Q: What does rev-vdW-DF2 give for GePbCSn in #156?
A: The volume per atom is 23.1 Å3/atom.

Task: estimate the DFT-PBE result for B2 HfRu.
Answer: volume per atom 17.2 Å3/atom
Measurements on it find a volume of 16.77 Å³/atom (diffraction).

Task: estimate the MACE-MPA-0 (machine-learned potential) result for NbMoN2 in P-6m2.
Answer: volume per atom 10.6 Å3/atom

Task: estimate the PET-OMat-S (machine-learned potential) result for rutile TiO$_{2}$ in #136 (-0.5% biaxial strain in the (001) plane).
Answer: volume per atom 10.6 Å3/atom
As measured, unstrained TiO2 (P42/mnm) has a volume of 10.39 Å³/atom (diffraction).